DFT results

Calculations on PdSe2 (palladium diselenide) [No. 14] (-1% biaxial strain in the (001) plane) with rVV10 yield an a-axis length of 4.197 Å, a lattice parameter b of 5.866 Å, a c lattice constant of 6.028 Å, a volumetric mass density of 6.424 g/cm^3, an average nearest-neighbor distance of 2.481 Å and a shortest Pd–X distance (X in the first shell) of 2.510 Å. As measured, unstrained PdSe2 (distorted pyrite-type orthorhombic, Pbca) has a density of 6.77 g/cm³.
With rev-vdW-DF2, we obtain for Sb2Se2Te [R3m] (+1% uniaxial strain along [0001]) an a-axis length of 4.142 Å, a c lattice constant of 29.39 Å, a volumetric mass density of 6.035 g/cm^3, an average nearest-neighbor distance of 2.932 Å, a shortest Sb–X distance (X in the first shell) of 2.843 Å and a longest Sb–X distance (X = first-shell neighbor) of 3.042 Å. Measurements on unstrained Sb2Se2Te (R3m) find a = 4.112, c = 29.495 Å (diffraction).
With r²SCAN, we obtain for rutile iridium oxide (+1% uniaxial strain along [110]) an a-axis length of 4.509 Å, a c lattice constant of 3.152 Å, a volumetric mass density of 11.62 g/cm^3, an average nearest-neighbor distance of 1.965 Å, a shortest Ir–X distance (X in the first shell) of 1.956 Å and a longest Ir–X distance (X = first-shell neighbor) of 2.000 Å. In experiments on unstrained IrO2 (P42/mnm), the density is 11.7 g/cm³. In experiments on unstrained IrO2 (rutile, P42/mnm), a = 4.49, c = 3.14 Å.
With r²SCAN, we obtain for Rh4Ni [Immm] an a-axis length of 2.670 Å, a lattice parameter b of 3.719 Å, a c lattice constant of 13.23 Å, a volumetric mass density of 11.89 g/cm^3 and an average nearest-neighbor distance of 2.593 Å.
With r²SCAN, we obtain for YScCu2 [No. 225] an a-axis length of 6.712 Å, a volumetric mass density of 5.731 g/cm^3 and an average nearest-neighbor distance of 2.907 Å.
Calculations on RbMgSb [P4/nmm] (at 1 GPa) with r²SCAN yield an a-axis length of 4.836 Å, a c lattice constant of 8.418 Å, a volumetric mass density of 3.906 g/cm^3, an average nearest-neighbor distance of 3.168 Å, a shortest Sb–X distance (X in the first shell) of 2.908 Å and a longest Sb–X distance (X = first-shell neighbor) of 2.908 Å.
With r²SCAN, we obtain for Sr2TlTaO6 [No. 225] an a-axis length of 8.311 Å, a volumetric mass density of 7.597 g/cm^3, an average nearest-neighbor distance of 2.184 Å and a mean interatomic distance between strontium and its 12 nearest neighbouring atoms of 2.940 Å.
Calculations on NaAg3ZrSe4 [No. 215] (-1% biaxial strain in the (111) plane) with r²SCAN yield an a-axis length of 6.300 Å, a volumetric mass density of 5.006 g/cm^3, an average nearest-neighbor distance of 2.634 Å, a shortest Se–X distance (X in the first shell) of 2.558 Å, a longest Se–X distance (X = first-shell neighbor) of 2.900 Å and an ε⊥ (normal to the (111) plane) of 1.313 %.
Calculations on Ga2Al4P3Sb3 [No. 115] with r²SCAN yield an a-axis length of 4.107 Å, a c lattice constant of 17.47 Å, a volumetric mass density of 3.977 g/cm^3 and an average nearest-neighbor distance of 2.474 Å.
Calculations on Y3GeTe2 [No. 164] with r²SCAN yield an a-axis length of 4.278 Å, a c lattice constant of 10.72 Å, a volumetric mass density of 5.810 g/cm^3 and an average nearest-neighbor distance of 2.984 Å.
Calculations on AgCuHgSnS4 [No. 82] with r²SCAN yield an a-axis length of 5.737 Å, a c lattice constant of 11.15 Å, a volumetric mass density of 5.604 g/cm^3, an average nearest-neighbor distance of 2.378 Å, a shortest Sn–X distance (X in the first shell) of 2.439 Å and a longest Sn–X distance (X = first-shell neighbor) of 2.439 Å.
Calculations on wurtzite zinc oxide [No. 186] (+2% uniaxial strain along [11-20]) with r²SCAN yield an a-axis length of 3.229 Å, a c lattice constant of 5.182 Å, a volumetric mass density of 5.695 g/cm^3, an average nearest-neighbor distance of 1.974 Å, a shortest Zn–X distance (X in the first shell) of 1.974 Å and a longest Zn–X distance (X = first-shell neighbor) of 1.982 Å. As measured, unstrained ZnO (hexagonal, P63mc) has a density of 5606 kg/m³ (293 K). As measured, unstrained ZnO (wurtzite, P63mc) has a = 3.249, c = 5.207 Å (300 K).